{"compound": "B3N2P", "space_group": "I-4m2", "method": "PBEsol", "E_f [eV/atom]": -0.6}
{"compound": "LuAuGe", "space_group": "P63mc", "method": "RPBE", "remark": "doubtful", "DOS within ~0.2 eV of EF [states/eV per atom]": 0.144}
{"compound": "CsCl-type ScAg", "method": "PBEsol", "bulk modulus K [GPa]": 93}
{"compound": "zinc-blende boron nitride", "method": "PBE+D3(BJ)", "atomic volume [Å^3/atom]": 6, "measured": "volume 5.91 Å³/atom (diffraction)"}
{"compound": "GaAl3As4", "space_group": "P-43m", "method": "LDA", "average electron effective mass [mₑ]": 0.14}
{"compound": "zinc telluride", "system": "biaxially strained by -1.5% in the (110) plane, cell otherwise fixed", "method": "rSCAN", "mh* (harmonic average over directions) [mₑ]": 0.230, "energy difference ΔE with respect to the unstrained lattice [meV per atom]": 5.820, "average in-plane stress (tensile positive) [GPa]": -1.956, "measured": "unstrained ZnTe (zinc blende, F-43m): hole mass 0.6 m_e (single value)"}
{"compound": "Pd", "space_group": "Fm-3m", "method": "r2SCAN", "remark": "doubtful", "intrinsic resistivity at 300 K [μΩ-cm]": 10, "measured": "resistivity 10.73 μΩ cm (polycrystal, 298 K)"}
{"compound": "MgCdBeS3", "space_group": "P3m1", "method": "PET-OMAD-S (machine-learned potential)", "bulk modulus K [GPa]": 64}
{"compound": "InAl2N3", "space_group": "I-4m2", "system": "-1.5% biaxial strain in the (001) plane", "method": "PET-OMat-S (machine-learned potential)", "energy difference ΔE with respect to the unstrained lattice [meV per atom]": 3.845, "average in-plane stress (tensile positive) [GPa]": -3.398}
{"compound": "InBPSb", "space_group": "R3m", "method": "PET-OMat-S (machine-learned potential)", "VRH shear modulus G [GPa]": 42.04, "aggregate Young's modulus Y (VRH) [GPa]": 104.6, "elastic modulus C11 [GPa]": 127.2, "elastic modulus C12 [GPa]": 34.62, "elastic modulus C13 [GPa]": 33.29, "elastic modulus C33 [GPa]": 158.2}
{"compound": "magnesium selenide", "space_group": "Cmc21", "method": "PBEsol", "atomic volume [Å^3/atom]": 26}
{"compound": "AlB2-type NbB2", "space_group": "P6/mmm", "method": "PET-OMAD-S (machine-learned potential)", "atomic volume [Å^3/atom]": 9}
{"compound": "rhombohedral elemental antimony", "system": "under biaxial strain of +2% in the (10-10) plane", "method": "r2SCAN", "remark": "doubtful", "DOS within ~0.2 eV of EF [states/eV per atom]": 0.065, "free-carrier plasma energy averaged over all directions [eV]": 1.778, "⟨ρλ⟩ (orientational average) [10⁻¹⁶ Ω m²]": 127.0}
{"compound": "HfWC", "space_group": "P3m1", "method": "PBEsol", "min. optical phonon freq. at Γ (imag. as negative) [cm⁻¹]": 118.1}
{"compound": "hexagonal close-packed lutecium", "system": "4 GPa", "method": "PBE", "remark": "without LO-TO splitting", "highest-frequency Γ mode without LO–TO splitting [cm⁻¹]": 137}
{"compound": "rock-salt lanthanum monophosphide", "space_group": "Fm-3m", "method": "r2SCAN", "atomic volume [Å^3/atom]": 28, "measured": "volume 27.18 Å³/atom (diffraction)"}
{"compound": "Ta3HfC4", "space_group": "I4/mmm", "system": "at the lattice parameters of Ta3NbC4", "method": "PBEsol", "DOS within ~0.2 eV of EF [states/eV per atom]": 0.278}
{"compound": "ScRh3", "space_group": "Pm-3m", "method": "LDA", "DOS within ~0.4 eV of EF [states/eV per atom]": 0.888}
{"compound": "In2GaN3", "space_group": "P-3m1", "method": "HSE06", "calculated band gap [eV]": 1.5}
{"compound": "fluorite-type CoSi2", "space_group": "Fm-3m", "system": "-3% uniaxial strain along [001], other dimensions held", "method": "r2SCAN", "(ρλ)_ab [10⁻¹⁶ Ω m²]": 8.943, "c-axis resistivity scaling figure of merit (ρ0λ) [10⁻¹⁶ Ω m²]": 9.560, "energy difference ΔE with respect to the unstrained lattice [meV per atom]": 10.11, "σ_uniaxial (tensile > 0) [GPa]": -8.967}
{"compound": "TiCuAl2", "space_group": "P-6m2", "method": "PBEsol", "remark": "doubtful", "phonon-limited in-plane resistivity ρab at 300 K [μΩ-cm]": 13.20, "electron-phonon coupling parameter": 0.310}
{"compound": "H2CdO2", "space_group": "P-3m1", "system": "+2% biaxial strain in the (0001) plane", "method": "HSE06@PBE", "calculated band gap [eV]": 3.1, "measured": "H2CdO2 (P-3m1): band gap 4.45 eV (nanostructure, 40 nm, optical absorption)"}
{"compound": "L12 Ni3Ge", "system": "12 GPa", "method": "r2SCAN", "remark": "doubtful", "DOS within ~0.2 eV of EF [states/eV per atom]": 0.460}
{"compound": "CV2", "space_group": "P-3m1", "method": "PBEsol", "atomic volume [Å^3/atom]": 11, "measured": "CV2 (Pbcn): volume 10.99 Å³/atom (diffraction)"}